Computed values

α-HgI2 [P42/nmc], sheet, 2 layers by DFT (LDA) => electron affinity 4.8 eV
Hf2GeSiO8 [I-4] by MACE-MPA-0+D3(BJ) (machine-learned potential) => mean atomic volume 10 Å3/atom
antiperovskite Sc3InN [Pm-3m] by PET-OMAD-S (machine-learned potential) => mean atomic volume 17 Å3/atom; vs measured: volume 17.60 Å³/atom (diffraction)
wurtzite aluminum antimonide by HSE06@PBE => calculated band gap 1.5 eV; vs measured: AlSb (zincblende, F-43m): band gap 1.58 eV (300 K)
C54 titanium disilicide(100) surface [Fddd], film thickness 6.0 Å by DFT-PBE => surface energy per unit area 2.1 J/m2
InGaAlAs3(100) surface [Imm2], film thickness 4.1 Å by DFT (LDA) => IP 5.3 eV
rock-salt scandium nitride(110) surface [Fm-3m], film thickness 6.4 Å by RPBE (remark: doubtful: it includes the strain energy of another functional's geometry) => surface energy per unit area 2.3 J/m2
Si3GeSn2 [Imm2] by DFT-PBEsol => mean atomic volume 25 Å3/atom